{"formula": "ZnAg", "sg": "P-3m1", "xc": "r2SCAN meta-GGA", "D_calc [g/cm3]": 9.127, "mean nearest-neighbour distance [Å]": 2.698, "length of lattice vector a [Å]": 2.864, "c-axis length [Å]": 8.873, "mean distance d_avg of the 12 nearest atoms from the Zn site [Å]": 2.781}
{"formula": "IrB4", "sg": "R-3m", "xc": "MACE-MPA-0 (machine-learned potential)", "remark": "doubtful: it relaxed to a cell whose proportions differ from the given one's by over 8%", "bulk modulus [GPa]": 305}
{"formula": "tetragonal ZrHf2Ru3", "sg": "P4/mmm", "xc": "OFR2", "DOS within ~0.2 eV of EF [states/eV per atom]": 0.228}
{"formula": "hexagonal BaCaS2", "sg": "P63/mmc", "xc": "r2SCAN meta-GGA", "calculated energy gap [eV]": 2.44}
{"formula": "Al2BiPTe4", "sg": "P2/m", "xc": "BEEF-vdW", "DOS within ~0.2 eV of EF [states/eV per atom]": 0.437}
{"formula": "Ga4GeSb2Te", "sg": "I-42m", "xc": "HSE06 hybrid DFT", "length of lattice vector a [Å]": 6.063, "c-axis length [Å]": 12.13, "D_calc [g/cm3]": 5.380, "mean nearest-neighbour distance [Å]": 2.545, "average distance from Ga to its 4 nearest neighbors [Å]": 2.630}
{"formula": "tetragonal Ru3AgCu2", "sg": "P4/mmm", "xc": "DFT (PBEsol)", "remark": "doubtful", "c-axis Drude plasma frequency [eV]": 3.934}
{"formula": "hexagonal Cr2AlB", "sg": "P63/mmc", "case": "-1.6% uniaxial strain along [11-20]", "xc": "HLE17", "DOS within ~0.2 eV of EF [states/eV per atom]": 0.902}
{"formula": "Al4PAs3", "sg": "R3m", "xc": "DFT (PBEsol)", "heat of formation [eV/atom]": -0.46}
{"formula": "trigonal Cd2HgZn3Se6", "sg": "P3m1", "xc": "ωB97X", "calculated energy gap [eV]": 5.41}
{"formula": "tetragonal BaBiO2I", "sg": "I4mm", "case": "+4.5% shear strain between [100] and [001]", "xc": "r2SCAN meta-GGA", "lowest zone-center optical phonon frequency (negative if imaginary) [cm⁻¹]": 52.80, "average high-frequency dielectric constant": 5.088, "n_avg (long-wavelength limit, mean over directions)": 2.256}
{"formula": "cubic CaZnGe", "sg": "F-43m", "xc": "HSE06 hybrid DFT", "Poisson's ratio (Hill)": 0.279, "vL (polycrystal) [km s⁻¹]": 4.425, "transverse wave speed cT in a polycrystalline solid [km s⁻¹]": 2.449, "Debye temperature derived from elastic moduli [K]": 289.8}
{"formula": "Ba2Sr2AsSbCl2", "sg": "P2/m", "xc": "HSE06 hybrid DFT", "volume per atom [Å³/atom]": 36.6}
{"formula": "hexagonal barium zirconate", "sg": "P63/mmc", "xc": "r2SCAN+rVV10", "heat of formation [eV/atom]": -3.60, "expt.": "BaZrO3 (Pm-3m): formation enthalpy -1780 kJ/mol (298 K, Barin's thermochemical tables)"}
{"formula": "monoclinic MgV2O2F8", "sg": "C2/m", "xc": "DD-r2SCANH", "calculated energy gap [eV]": 8.63}
{"formula": "Ta2VMo", "sg": "Fm-3m", "xc": "GW (G₀W₀@PBEsol)", "calculated energy gap [eV]": 0.00}
{"formula": "orthorhombic Ag3Cu2", "sg": "Fmmm", "xc": "vdW-DF-cx", "DOS within ~0.4 eV of EF [states/eV per atom]": 0.275}
{"formula": "orthorhombic Na4Ag2Br5Cl", "sg": "Cmmm", "xc": "HSE06 hybrid DFT", "calculated energy gap [eV]": 3.28}
{"formula": "triclinic Mg2Zn4Se3S2Te", "sg": "P1", "xc": "r2SCAN meta-GGA", "average distance from Se to its 4 nearest neighbors [Å]": 2.504}
{"formula": "MgCd2Zn3Te6", "sg": "P3m1", "xc": "DFT-LDA", "heat of formation [eV/atom]": -0.44}
{"formula": "orthorhombic iron(III) niobate", "sg": "Cmmm", "xc": "HSE06 hybrid DFT", "remark": "not the ground state", "bulk modulus [GPa]": 211}
{"formula": "monoclinic ScCo2Cd", "sg": "C2/m", "xc": "rev-vdW-DF2", "DOS within ~0.4 eV of EF [states/eV per atom]": 1.159, "spin polarization ratio near the Fermi energy [%]": -47.00, "maximum spin magnetic moment on a single atom [μB]": 0.470}
{"formula": "Ca10CuAg", "sg": "I4/mmm", "xc": "DFT (PBEsol)", "lowest zone-center optical phonon frequency (negative if imaginary) [cm⁻¹]": 52.40}
{"formula": "MgYIr2Ga2", "sg": "P-3m1", "case": "-2% biaxial strain in the (0001) plane", "xc": "r2SCAN meta-GGA", "remark": "without LO-TO splitting", "highest optical phonon frequency at Γ [cm⁻¹]": 328}